According to PBE+D3(BJ), SnSSe [C2/m] (-2.25% uniaxial strain along [010]) has a computed bandgap energy of 0.64 eV. When SnSSe (alloy, P-3m1) is measured, the band gap is 1.59 eV (nanostructure, diffuse reflectance).